Computed values

With PBE, we obtain for w-BN an atomic volume of 6.0 Å³/atom. When BN (F-43m) is measured, the volume is 5.91 Å³/atom (diffraction).
With PET-OMAD-S (machine-learned potential), we obtain for cubic BiAgCs2Br6 (at p = 1.5 GPa) an atomic volume of 33.3 Å³/atom.
Calculations on α-Mg3Sb2 (at p = 2 GPa) with PBE+D4 yield an atomic volume of 25.3 Å³/atom. Experimentally, Mg3Sb2 (P-3m1) at ambient pressure has a volume of 26.18 Å³/atom (diffraction).
With r2SCAN, we obtain for NbSiAs (P4/nmm, tetragonal) an atomic volume of 16.2 Å³/atom. Measurements on it find a volume of 16.04 Å³/atom (diffraction).
With r2SCAN, we obtain for GeSi3 (P-4m2, tetragonal) (+3.6% (110) biaxial strain) an atomic volume of 21.6 Å³/atom.
Calculations on B2 TiRu (Pm-3m) (+1% biaxial strain in the (001) plane) with PBE yield an atomic volume of 14.8 Å³/atom. When unstrained TiRu (Pm-3m) is measured, the volume is 14.42 Å³/atom (diffraction).
Calculations on Y2C (R-3m) (+3% uniaxial strain along [0001]) with PET-OMat-S (machine-learned potential) yield an atomic volume of 23.4 Å³/atom. Measurements on unstrained Y2C (R-3m) find a volume of 22.71 Å³/atom (diffraction).
Calculations on AlB2-type LuB2 (P6/mmm) with SevenNet-l3i5 (machine-learned potential) yield an atomic volume of 11.3 Å³/atom. When it is measured, the volume is 11.26 Å³/atom (diffraction).
Calculations on rock-salt LaS (Fm-3m) with PBEsol yield an atomic volume of 24.4 Å³/atom. Experimentally, it has a volume of 25.08 Å³/atom (diffraction).
Calculations on IrRu (P-6m2, hexagonal) with LDA yield an atomic volume of 13.4 Å³/atom.
Calculations on Li (Im-3m, cubic) (-3% (001) biaxial strain) with PET-MAD-S 1.6 (machine-learned potential) yield an atomic volume of 21.4 Å³/atom. Experimentally, unstrained Li (Im-3m) has a volume of 21.05 Å³/atom (20 K, diffraction).
With MACE-MPA-0 (machine-learned potential), we obtain for Nb (Im-3m, cubic) an atomic volume of 18.2 Å³/atom. As measured, it has a volume of 17.98 Å³/atom (diffraction).